DFT results

According to r2SCAN50, C<sub>24</sub>H<sub>20</sub>Si (space group P-42<sub>1</sub>c) (+1% biaxial strain in (110), no Poisson relaxation) has a computed E<sub>g</sub>^dir of 7.689 eV.
According to DFT-r2SCAN, Sc<sub>2</sub>Fe<sub>2</sub>CSn<sub>2</sub> (space group C2/m) ((010)-layered antiferromagnetic order) has a V/N of 17.4 A^3/atom.
At the DFT-PBEsol level, LaIrGa<sub>2</sub> (space group Cmcm) shows an elastic Debye temperature θ<sub>D</sub> of 200.8 K.
At the WC level, MgZrN<sub>2</sub> (space group I4<sub>1</sub>/amd) shows a computed E<sub>g</sub>^dir of 0.511 eV.
According to GAM, Sr2IrPt3Al4 (space group P-4m2) has a computed VBM–CBM gap of 0.00 eV.
At the GLLB-SC level, ScGe<sub>2</sub>BiTe<sub>5</sub> (space group P3m1) (-3% biaxial strain in (0001), no Poisson relaxation) shows a harmonic average of the effective mass of holes over crystal directions of 0.162 mₑ.
At the DFT-r2SCAN level, Sr<sub>3</sub>TaN<sub>3</sub> (space group Cmcm) shows a V/N of 20.2 A^3/atom.
At the DFT-r2SCAN level, Ta<sub>4</sub>Ru<sub>5</sub>Al (space group P4/mmm) shows a V/N of 15.3 A^3/atom.
According to DFT-PBEsol, MnCo2Sn (space group Fm-3m) (+1% biaxial strain in the (111) plane) has a V/N of 13.0 A^3/atom. In the lab, unstrained MnCo2Sn (Fm-3m) shows a volume of 13.57 Å³/atom (diffraction).
According to HSE03, Ba2Sr4N3H3 (space group C2/m) (+0.5% biaxial strain in the (010) plane) has a computed VBM–CBM gap of 2.42 eV.
At the SCAN level, Co<sub>4</sub>LiGaGe<sub>2</sub> (space group P4/mmm) shows an electronic DOS in a window of about ±0.2 eV centered on the Fermi energy of 0.562 states/eV per atom.
According to DFT-r2SCAN, CoAu<sub>2</sub>Ni<sub>3</sub>Si<sub>6</sub> (space group P4mm) has a calculated density of 8.466 g/cc, an average nearest-neighbor distance of 2.444 Å, a lattice constant a of 3.037 Å and a c lattice constant of 16.96 Å.
At the PET-OMat-S (machine-learned potential) level, ordered In<sub>0.375</sub>Ga<sub>0.625</sub>As<sub>0.875</sub>Sb<sub>0.125</sub> (space group Pm) (remark: without LO-TO splitting) shows a maximum zone-center phonon frequency (no LO-TO splitting) of 247 1/cm.
At the RPA@PBEsol level, FeIrCuZn (space group F-43m) (remark: doubtful: it includes the strain energy of another functional's geometry) shows a formation energy of -0.07 eV/atom.
According to DFT-HSE06, ordered Cd<sub>0.25</sub>Hg<sub>0.25</sub>Zn<sub>0.5</sub>S (space group C2) has a lattice constant a of 8.040 Å, a lattice constant b of 11.21 Å, a c lattice constant of 5.686 Å, a calculated density of 5.243 g/cc and an average nearest-neighbor distance of 2.404 Å.
At the HSE06+D3 level, triclinic tetrathiafulvalene (C<sub>6</sub>H<sub>4</sub>S<sub>4</sub>) shows a computed VBM–CBM gap of 2.74 eV.